Within DFT (PBEsol), Sn2Sb2Se5 (Cm) (+2.4% biaxial strain in the (001) plane) is found to have a volume of 28.4 Å³/atom.

A 2D slab of WRe2S6 was studied in revPBE, where its calculated smallest direct gap equals 0.563 eV.

Experimentally, LiNbO3 (ferroelectric, R3c) has an optical gap of 3.78 eV (direct, optical absorption). ilmenite LiNbO3 was studied in HSE06@PBE, where its calculated band gap equals 5.87 eV.

Ga2Cu (Fm-3m) was studied in DFT (PBE), where its density of states within about 0.2 eV of the Fermi level equals 0.324 states/eV per atom and its mean Fermi velocity equals 12.14 10⁵ m/s.

Within DFT (r2SCAN), a 2D slab of HfTiS2Se2 (uniaxial strain εxx = +2.4%, x ∥ shortest lattice vector) is found to have an energy relative to the unstrained cell of 4.718 meV/atom and a uniaxial stress, positive in tension of 1.739 N/m.

Ta3VO10 (Pm) was studied in vdW-DF-cx (remark: doubtful), where its electron effective mass equals 2.63 m_e.

Within PET-OMat-S (machine-learned potential), monoclinic Ga5AlPAs5 (Pm) (remark: without LO-TO splitting) is found to have a highest zone-center phonon of 391 cm-1.

Within PET-OMAD-S (machine-learned potential), trigonal Ti8Mo4CN3 (P-3m1) is found to have a volume of 12.9 Å³/atom.

Within WC, cubic TaFe3 (Fm-3m) is found to have an elastic Debye temperature of 393.7 K.

Within hybrid DFT (HSE06), trigonal ordered Si0.5Sn0.5 (P3m1) ((0001) biaxial strain, ε = -0.5%) is found to have a calculated smallest direct gap of 0.881 eV.

tetragonal CdZrO2Br2 (P4mm) (in the PbZrO2Br2 lattice) was studied in PBE+D3(BJ), where its mean distance to the nearest neighbour equals 2.466 Å and its mean distance from the Cd site to its 4 nearest neighbours equals 2.403 Å.

tetragonal Sn2TiTaO6 (P4/mmm) was studied in AM05, where its volume equals 12.5 Å³/atom.

orthorhombic TeF4 (P212121) ([001], [010] shear strain component = +4.5%) was studied in PBEsol+D3(BJ), where its electron effective mass equals 1.17 m_e.

Measurements on Mg2Ge (Fm-3m) find a formation enthalpy of -103 kJ/mol (least negative of the published measurements). Within MACE-MPA-0 (machine-learned potential), antifluorite Mg2Ge (Fm-3m) is found to have a formation energy of -0.27 eV/atom.

Within DFT (r2SCAN), In2NAs (P-4m2) is found to have a density of states within about 0.2 eV of the Fermi level of 0.089 states/eV per atom, a shear modulus (Hill average) of 32.33 GPa, a Young's modulus (Hill average) of 86.18 GPa, an elastic constant C11 of 137.4 GPa, an elastic constant C12 of 54.21 GPa and an elastic constant C13 of 70.66 GPa.

Within PBE+D3(BJ), monoclinic YTaCl8 (P2) is found to have a formation energy of -1.77 eV/atom.

Within SevenNet-l3i5 (machine-learned potential), tetragonal ordered In0.5Ga0.5Se (P4/mmm) is found to have a formation energy of -0.38 eV/atom.

monoclinic Tl3AsSe2S (Cm) ((001) biaxial strain, ε = +2.25%) was studied in RPBE, where its hole mass (harmonic mean over directions) equals 0.708 m_e, its energy relative to the unstrained cell equals 0.640 meV/atom and its mean in-plane stress, positive in tension equals 0.062 GPa.

Within DFT (PBEsol), WMoAl10 (P312) (+2% uniaxial strain along [11-20], other dimensions held) is found to have a calculated band gap of 0.00 eV.

Within DFT (PBEsol), TaW3Si8 (Pmmm) is found to have a calculated band gap of 0.00 eV.

monoclinic Ge2SnN4 (Cc) was studied in DFT (PBE) (remark: doubtful: it includes the strain energy of another functional's geometry), where its formation energy equals 0.21 eV/atom.

cubic FeNi2O4 (Fd-3m) ((001) biaxial strain, ε = +1.6%) was studied in RPBE (remark: doubtful), where its density of states within about 0.4 eV of the Fermi level equals 0.814 states/eV per atom.

trigonal ordered Ga0.625Al0.375S (P3m1) (in the Ga5Al3Se8 lattice) was studied in DFT (LDA) (remark: doubtful), where its electron effective mass equals 0.23 m_e.

Within HSE06@PBE, InGaAl2P4 (Pm) (-1.5% uniaxial strain along [010]) is found to have a calculated smallest direct gap of 2.293 eV.